First-principles data

Within PET-OMat-S (machine-learned potential), Na3NbS2Se2 [Cmm2] is found to have a frequency of the lowest Γ-point optical mode (negative values denote imaginary frequencies) of 39.88 cm⁻¹.
TaRe3S4Te4 [Pm] was studied in r2SCAN+rVV10, where its average DOS within approximately ±0.4 eV of the Fermi level equals 0.202 states/eV per atom.
Within DFT-LDA, Ca4HgPb2 [R-3m] (remark: doubtful: it includes the strain energy of another functional's geometry) is found to have a formation energy from the elements of -0.7 eV atom⁻¹.
Within r²SCAN, gallium(III) phosphate (GaPO4) [C2/m] (using the GaVO4 cell parameters) is found to have an average nearest-neighbor distance ⟨d_NN⟩ of 1.707 Å and a P-site bond length averaged over the 4 nearest neighbours of 1.702 Å.
magnesium thioindate (MgIn2S4) [R-3m] was studied in PET-OMat-S+D3(BJ) (machine-learned potential), where its incompressibility equals 40 GPa.
Pb2SbTe2Se [Pm] was studied in r2SCAN+rVV10, where its formation energy from the elements equals -0.2 eV atom⁻¹.
Ba4O9Ta2 [P63/m] (-1.2% axial strain in the [1-100] direction) was studied in r²SCAN, where its average volume per atom equals 18 A^3/atom. When unstrained Ba4O9Ta2 (P63/m) is measured, the volume is 17.83 Å³/atom (diffraction).
Within HSE, NbW2MoS8 [P3m1] (+2.4% uniaxial strain along [1-100]) is found to have an average DOS within approximately ±0.4 eV of the Fermi level of 0.169 states/eV per atom.
Within GGA-PBEsol, NiTi [P31m] (+2% axial strain in the [0001] direction) is found to have a magnetic moment per atom of 0.0 μB per atom.
Within HSE, Ge5Ni2Pt3Ti5 [C2] is found to have a cell parameter a of 12.97 Å, a lattice constant b of 5.800 Å, a lattice parameter c of 9.167 Å, a theoretical density of 8.851 g/cc, an average nearest-neighbor distance ⟨d_NN⟩ of 2.473 Å and a conventional unit-cell parameter β of 134.8 °.
Within HSE, Ba2F2O3Ti [P4/nmm] is found to have a theoretical density of 5.428 g/cc, an average nearest-neighbor distance ⟨d_NN⟩ of 2.251 Å, a cell parameter a of 3.887 Å, a lattice parameter c of 16.55 Å and an average Ba-site bond length (first coordination sphere) of 2.690 Å.
Ni2Se [Cmcm] was studied in r2SCAN+rVV10, where its cell parameter a equals 3.525 Å, its lattice constant b equals 14.48 Å, its lattice parameter c equals 3.581 Å, its theoretical density equals 7.136 g/cc, its average nearest-neighbor distance ⟨d_NN⟩ equals 2.289 Å and its shortest Ni–neighbor distance in the first coordination shell equals 2.279 Å.
Within r²SCAN, Cs2I6Po [Fm-3m] ((110) plane strained biaxially by +1.5%) is found to have an average volume per atom of 49 A^3/atom. Experiment gives unstrained Cs2I6Po (Fm-3m) a volume of 45.52 Å³/atom (diffraction).
C4H8N2Se4 [C2/m] was studied in rVV10, where its average volume per atom equals 15 A^3/atom.
Within GGA-PBEsol, zirconium orthogermanate (ZrGeO4) [I41/a] ((001) plane strained biaxially by -1%) is found to have a ΔE vs. the undeformed cell of 3.291 meV per atom and an average in-plane stress (tensile positive) of -4.790 GPa.
yttrium oxytelluride (Y2O2Te) [I4/mmm] ((110) plane strained biaxially by +1%) was studied in optB88-vdW (remark: doubtful), where its electron effective mass m* equals 1.93 m_0.